## 1T-hafnium disulfide (P$\bar{3}$m1, No. 164), nanosheet, 2-layer stack
PBE+D3(BJ) results
energy of cleavage: 0.41 J/m^2

## cubic vanadium carbide(001) surface, 4.1 Å slab
DFT-PBEsol results
density of states within about 0.2 eV of the Fermi energy: 0.485 states/eV per atom

## NiPtCo (P3m1, No. 156)
PET-OMat-S (machine-learned potential) results
cell volume per atom: 12.8 Å3/atom

## MgCd2ZnHg2O6 (Cm)
SevenNet-l3i5 (machine-learned potential) results
cell volume per atom: 15.9 Å3/atom

## 3C-SiC (F-43m), Bi substituting for Si, 1 in 27
DFT-r2SCAN results
remark: doubtful
total spin moment per cell: 0.298 μB
maximum site-projected spin moment: 0.004 μB

## indium fluoride (R$\bar{3}$c, No. 167)
PET-OMat-S (machine-learned potential) results
cell volume per atom: 16.2 Å3/atom
lab value: volume = 15.19 Å³/atom (diffraction)

## MoWSi$_{4}$ (C2/m, No. 12)
DFT-PBEsol results
E$_{f}$: -0.53 eV atom⁻¹

## InScY$_{2}$N$_{4}$(100) surface (I4/mmm, No. 139), 11.9 Å slab
r2SCAN+SOC results
remark: doubtful: it includes the strain energy of another functional's geometry
surface energy per unit area: 1.04 J/m^2

## cadmium thioaluminate (I4$_{1}$/amd, No. 141), In substituting for Cd, on 1 of 4 sublattice sites
DFT-PBEsol results
lattice parameter a: 7.289 Å
lattice parameter c: 10.23 Å
average distance from the dopant site to its 4 nearest neighbors: 2.512 Å
relative change in volume per atom: 0.818 %

## PbTaS$_{2}$(11$\bar{2}$0) surface (P6$_{3}$/mmc, No. 194), 5.1 Å slab
DFT-PBEsol results
remark: doubtful
density of states within about 0.2 eV of the Fermi energy: 0.454 states/eV per atom

## In$_{2}$ClI (C2/m, No. 12)
PET-OMat-S (machine-learned potential) results
bulk elastic modulus: 10 GPa

## Zn5HgSe2Te4 (P3m1), Sb substituting for Te (site 3 of 4), 25% Sb
PBEsol+U results
remark: doubtful
total spin moment per cell: 0.143 μB
maximum site-projected spin moment: 0.067 μB